{"compound": "cubic O7 Pr2 Sn2", "space_group": "Fd-3m, #227", "method": "r²SCAN", "volume [Å3/atom]": 13.8}
{"compound": "rhombohedral Cu3 Tb1 Te3", "space_group": "R-3, #148", "method": "r2SCAN+rVV10", "volume [Å3/atom]": 23.4}
{"compound": "monoclinic Ge3 Sb1 Te5 Tl1", "space_group": "Cm, #8", "method": "r2SCAN+rVV10", "volume [Å3/atom]": 29.7}
{"compound": "orthorhombic Al1 Re1 Sc1", "space_group": "Imma, #74", "method": "r²SCAN", "volume [Å3/atom]": 17.1}
{"compound": "orthorhombic Si4 Ti3", "space_group": "Cmcm, #63", "method": "r²SCAN", "volume [Å3/atom]": 14.6}
{"compound": "triclinic Cd16 Hg7 Os1 S8 Se16", "space_group": "P1, #1", "method": "r²SCAN", "volume [Å3/atom]": 27.6}
{"compound": "Sc4PSe3", "space_group": "Cmmm", "method": "r²SCAN", "volume [Å3/atom]": 20.0}
{"compound": "MoSbOF9", "space_group": "P-1", "system": "no spin", "method": "r2SCAN+rVV10", "volume [Å3/atom]": 14.1, "lab value": "MoSbOF9 (P21/c): volume = 15.52 Å³/atom (diffraction)"}
{"compound": "triclinic Hf7 O56 P16 Ru1", "space_group": "P1, #1", "method": "PBE0", "volume [Å3/atom]": 14.7}
{"compound": "MnP-type NiSi", "space_group": "Pnma, #62", "method": "r2SCAN+rVV10", "volume [Å3/atom]": 11.8, "lab value": "volume = 12.09 Å³/atom (diffraction)"}
{"compound": "orthorhombic H4 I3 N1 Sn1", "space_group": "Pnma, #62", "method": "r2SCAN+rVV10", "volume [Å3/atom]": 22.7}
{"compound": "triclinic Fe2 Ge1 O5", "space_group": "P-1, #2", "method": "HSE", "volume [Å3/atom]": 11.1}
{"compound": "triclinic O32 Si8 Sr1 Zn15", "space_group": "P1, #1", "method": "r2SCANh", "volume [Å3/atom]": 12.6}
{"compound": "tetragonal Ge1 O4 Si1", "space_group": "I-4, #82", "method": "r²SCAN", "volume [Å3/atom]": 15.3}
{"compound": "monoclinic Lu1 O4 Y1", "space_group": "Cm, #8", "method": "r²SCAN", "volume [Å3/atom]": 12.5}
{"compound": "BaSrInNbO6", "space_group": "F-43m", "method": "r2SCAN+rVV10", "volume [Å3/atom]": 13.9}